hafnium zirconate (HfZrO₄) (No. 7), (010) surface plane, 10.1 Å film; DFT (PBEsol); ionization potential: 7.10 eV
Cd₂I₂BrCl, isolated sheet; r2SCAN meta-GGA; ionization potential: 6.72 eV
2H-tungsten(IV) telluride, isolated sheet, 1 layer; DFT-LDA; ionization potential: 4.94 eV
Au2O3 (Fdd2), (010) surface, 12.8 Å film; BLYP; ionization potential: 6.35 eV
orthorhombic diantimony triselenide (No. 62), isolated sheet, 1 layer; rev-vdW-DF2; ionization potential: 5.40 eV [lab value: Sb2Se3 (orthorhombic, Pbnm setting, Pnma): ionisation energy = 5.13 eV ((100) face, XPS valence band edge and secondary electron cut-off)]
CdZnSe2 (P3m1), (11-20) surface, 6.2 Å film; HSE06@PBE; ionization potential: 6.46 eV
BN (Fmm2), sheet, 3 layers; rev-vdW-DF2; ionization potential: 5.88 eV
BaCdAsF(100) surface (No. 129), 8.8 Å film; r2SCAN meta-GGA; ionization potential: 3.59 eV
dibismuth tritelluride (Bi₂Te₃) (No. 166), isolated sheet, 2 layers; DFT-LDA; ionization potential: 5.19 eV [lab value: Bi2Te3 (R-3m): ionisation energy = 5.3 eV (photoemission threshold)]
Ba₂HF₃(112̄0) surface (No. 160), 4.4 Å film; DFT (PBEsol); ionization potential: 4.28 eV
SnSi₅(010) surface (No. 44), 17.8 Å film, hydrogen-capped; HSE06@PBE; ionization potential: 4.54 eV
GaAlO₃(101̄1) surface (No. 148), 8.1 Å film; DFT (PBEsol); ionization potential: 7.27 eV
SnO2 (P3121), (0001) surface, 10.6 Å film; r2SCAN meta-GGA; ionization potential: 7.67 eV [lab value: SnO2 (P42/mnm): ionisation energy = 8.6 eV]
WMoS₄ (No. 51), isolated sheet, 1 layer; DFT-LDA; ionization potential: 6.06 eV
B1 strontium monoselenide(110) surface, 13.2 Å film; r2SCAN meta-GGA; ionization potential: 4.30 eV
In₃PAsSb(100) surface (No. 44), 10.9 Å film; r2SCAN meta-GGA; ionization potential: 4.86 eV